Simulation summary

At the PBEsol level, TaMo3 (#123) shows an average volume per atom of 16 Å3/atom.

According to WC, magnesium silicide (#225) (uniaxially strained by +1.5% along [001]) has an E_strain of 1.718 meV atom⁻¹ and a stress along the uniaxial loading direction (positive for tension) of 1.689 GPa.

According to LAK, half-Heusler MgPtSb (#216) has a near-Fermi-level density of states (DOS, window half-width ≈ 0.2 eV) of 0.396 states/eV per atom and a ⟨vF⟩ of 8.414 10⁵ m/s.

At the PET-MAD-S 1.6 (machine-learned potential) level, Cu2PdH2 (#139) shows a Voigt–Reuss–Hill shear modulus of 37.30 GPa, a polycrystalline Young's modulus (Hill) of 102.6 GPa, an elastic constant C11 of 178.8 GPa, an elastic constant C12 of 87.70 GPa, an elastic constant C13 of 126.1 GPa and an elastic constant C33 of 234.4 GPa.

At the PBEsol level, Li (Im-3m) (+0.8% biaxial strain in the (001) plane) shows a basal-plane ρλ of 9.394 10⁻¹⁶ Ω m², a c-axis resistivity–mean free path product of 9.366 10⁻¹⁶ Ω m², an E_strain of -0.050 meV atom⁻¹ and an average in-plane stress (tensile positive) of -0.069 GPa.

At the PBEsol level, wurtzite AlN (P63mc) (+1% biaxial strain in the (0001) plane) shows a directionally averaged hole effective mass (harmonic mean) of 0.639 m₀, an E_strain of 2.579 meV atom⁻¹ and an average in-plane stress (tensile positive) of 4.310 GPa.

According to rev-vdW-DF2, fcc platinum has an average volume per atom of 15 Å3/atom. Experiment gives Pt (Fm-3m) a volume of 15.09 Å³/atom (diffraction).

At the PBEsol level, LiCuGa2Te4 (I-4) shows a heat of formation of -0.4 eV atom⁻¹.